DFT results

With HSE06+D3, we obtain for ZrSSe (space group P63mc) a calculated band gap Eg of 1.41 eV. When ZrSSe (alloy, P-3m1) is measured, the band gap is 1.32 eV (optical absorption).
Calculations on LuGaTe3 (space group Cmc21) (on the lattice of ScGaTe3) with HSE06+D3(BJ) yield a calculated band gap Eg of 0.82 eV.
Calculations on Ca4Te3O (space group Pm-3m) with DD-RSH-CAM yield a calculated band gap Eg of 2.79 eV.
Calculations on Ca₄N₂HI (space group No. 166) with TASK yield a calculated band gap Eg of 3.49 eV.
Calculations on In₃NaP₂Te₂ (space group No. 115) with HISS+SOC yield a calculated band gap Eg of 1.48 eV.
Calculations on BaFe2C2 (space group I4/mmm) (+3% biaxial strain in the (001) plane, other dimensions held) with hybrid DFT (HSE06) yield a calculated band gap Eg of 0.00 eV.
With SG4, we obtain for Mo2H (space group I41/amd) (on the lattice of V2H) a calculated band gap Eg of 0.00 eV.
With DFT (r2SCAN), we obtain for Cs2TaSCl5 (space group I4mm) a calculated band gap Eg of 2.66 eV.
Calculations on Ni₄Fe (space group No. 87) with optB88-vdW yield a calculated band gap Eg of 0.00 eV.
Calculations on 2H-WTe2 (space group P63/mmc) with r2SCAN+rVV10 yield a calculated band gap Eg of 0.97 eV. Experiment gives WTe2 (1T', 6-layer polytype) a band gap of 0.06 eV (quantum spin Hall monolayer on bilayer graphene/6H-SiC, scanning tunneling spectroscopy).
Calculations on Ga₂Cu₄Ti₃ (space group No. 189) with HSE12s yield a calculated band gap Eg of 0.00 eV.
Calculations on Zr₃C (space group No. 12) with HISS yield a calculated band gap Eg of 0.00 eV.